Calculations on YUO4 (R-3m) with r²SCAN yield a B0 of 197 GPa. Calculations on LaMg10Ag2 (Fmmm) with r²SCAN yield a B0 of 47 GPa. Calculations on RhCu3H (Imma) with r²SCAN yield a B0 of 178 GPa. With r²SCAN, we obtain for ZnGa19Nb4PO40 (P1) a B0 of 171 GPa. Calculations on GaHfSe3 (R3m) with r2SCAN+rVV10 yield a B0 of 34 GPa. Calculations on GdVO4 (I41/a) with r²SCAN yield a B0 of 151 GPa. In the lab, GdVO4 (I41/amd) shows a bulk modulus of 114.6 GPa (powder, ultrasonic measurements). With r²SCAN, we obtain for Ba3Pd8Hg (R3m) a B0 of 89 GPa. With GGA-PBEsol, we obtain for CsPtCu5P2 (P4/mmm) a B0 of 54 GPa. Calculations on Tc3C (P-6m2) with GGA-PBEsol yield a B0 of 355 GPa. Calculations on LiThSnP3 (P-3m1) with r2SCAN+rVV10 yield a B0 of 50 GPa. With r²SCAN, we obtain for Cs2InCr2HfSe8 (C2/m) a B0 of 30 GPa. With r²SCAN, we obtain for SrFeGe2 (P21/m) a B0 of 63 GPa. Calculations on CaGe3 (R-3m) with r2SCAN+rVV10 yield a B0 of 61 GPa. With r²SCAN, we obtain for FeGaAlSe4 (I-4) a B0 of 43 GPa. With r²SCAN, we obtain for Ni2RhCu (P4/mmm) a B0 of 210 GPa. With r2SCAN+rVV10, we obtain for CsNbO3 (cesium niobate) (Fd-3m) a B0 of 144 GPa.